Task: estimate the r2SCAN+rVV10 result for Al2 Te3 (Imm2).
Answer: computed band gap 1.31 eV
Experiment gives Al2 Te3 (phase not stated) a band gap of 2.5 eV.

Q: What does HSE06+D3 give for S1 Sn1 (Ama2)?
A: The computed band gap is 0.35 eV.
Experimentally, S1 Sn1 (Pnma) has a band gap of 1.01 eV (powder, diffuse reflectance spectroscopy).

Task: estimate the HSE06 hybrid DFT result for As1 Mg1 P1 Sn1 (I2₁2₁2₁).
Answer: computed band gap 1.72 eV

Q: What does r2SCAN meta-GGA give for Mg1 O2 (Pa-3)?
A: The computed band gap is 4.69 eV.
In experiments on Mg1 O2 (Pa-3), the optical gap is 4.41 eV (nanostructure, UV-Vis absorption).

Q: What does rev-vdW-DF2 give for C1 Os2 Sc1 (Immm)?
A: The computed band gap is 0.00 eV.

Q: What does HSE06 hybrid DFT give for PbBiS3Cl (C2/m)?
A: The computed band gap is 1.56 eV.

Task: estimate the HSE06 hybrid DFT result for Cd7 Ge39 K2 Sr6 (R3).
Answer: computed band gap 0.51 eV

Q: What does HSE06 hybrid DFT give for Ca1 Cd1 Si1 (F-43m)?
A: The computed band gap is 0.96 eV.